First-principles data

According to HSEsol, orthorhombic caesium tetrachloromercurate (#62) has a computed Eg of 4.36 eV.
At the optB88-vdW level, cryolite (trisodium hexafluoroaluminate) shows a formation energy of -3.36 eV atom⁻¹. In experiments on it, the formation enthalpy is -3317 kJ/mol (monoclinic, 298.15 K).
At the AM05 level, FeV2O4 (Fd-3m) shows a μ_spin(Fe) of 2.99 μ_B and a μ_spin(V) of 1.38 μ_B. In experiments on it, the ordered moment is 0.85 μB (spinel, for V).
According to PBE0, half-Heusler LuPtBi has a lattice constant a of 6.619 angstrom. Experimentally, it has a = 6.578 Å (single crystal, X-ray diffraction).
At the revPBE level, galena (lead sulphide) (#225) shows a second-order elastic constant C33 of 113 GPa, a second-order elastic constant C44 of 20.1 GPa and a second-order elastic constant C66 of 20.1 GPa. In the lab, PbS (Fm-3m) shows a C44 of 24.8 GPa (300 K).
At the r²SCAN0 level, A15 Cr₃Ga (#223) shows a formation energy of -0.11 eV atom⁻¹. In the lab, Cr3Ga (Pm-3n) shows a formation enthalpy of -47.2 kJ/mol (powder, 298 K, direct synthesis calorimetry).
At the optB86b-vdW level, monoclinic aluminum trichloride (#12) shows a computed smallest direct band-gap energy Eg,dir of 5.14 eV.
According to HISS, monoclinic hexaindium heptasulfide (#11) (at the r2SCAN geometry) has a computed smallest direct band-gap energy Eg,dir of 0.99 eV. Experimentally, it has a band gap of 0.64 eV (single crystal, electrical conductivity and Hall coefficient against temperature).
At the MS2 level, rhombohedral elemental antimony shows a second-order elastic constant C33 of 61.7 GPa, a second-order elastic constant C44 of 48.3 GPa and a second-order elastic constant C66 of 40.9 GPa. Experiment gives it a C33 of 42.7 GPa (trigonal, single crystal, 298 K, adiabatic), a C44 of 39.5 GPa (α-As type) and a C66 of 34.2 GPa (single crystal, 298 K).
According to optB88-vdW, V₂GeC MAX phase has a G_iso of 99.2 GPa, an isotropic Young's modulus of 251 GPa, a Poisson's ratio of a randomly oriented polycrystal of 0.268, a second-order elastic constant C11 of 284 GPa, a second-order elastic constant C12 of 123 GPa and a second-order elastic constant C13 of 134 GPa.
At the r²SCAN+D3 level, YAu3 (Pmmn) shows a lattice constant a of 4.984 angstrom, a b lattice parameter of 6.128 angstrom and a lattice constant c of 5.092 angstrom.
At the LAK level, SiI4 (Pa-3) shows a formation energy of -0.37 eV atom⁻¹. Experiment gives it a formation enthalpy of -189.5 kJ/mol, or -0.3928 eV/atom (298 K).
According to optB88-vdW, Co2B (I4/mcm) has a μ_spin(Co) of 1.03 μ_B. As measured, it has an ordered moment of 0.8 μB (tetragonal CuAl2-type, for Co).
According to RPBE, alpha-SnS (Pnma) (remark: of the electrons alone, at long wavelengths) has a n of 3.01 and a birefringence magnitude of 0.274. When SnS (Pnma) is measured, the refractive index is 3.6 (single crystal, doped, infrared reflectivity).
According to r²SCAN+rVV10, karrooite (magnesium dititanate) (#63) has a cohesive energy of 6.55 eV atom⁻¹.
According to revPBE, Tl2TeBr6 (P4/mnc) (remark: it relaxed far from the starting structure) has a volume of 42.4 Å^3/atom. When Tl2TeBr6 (P4/mnc) is measured, the volume is 33.10 Å³/atom (diffraction).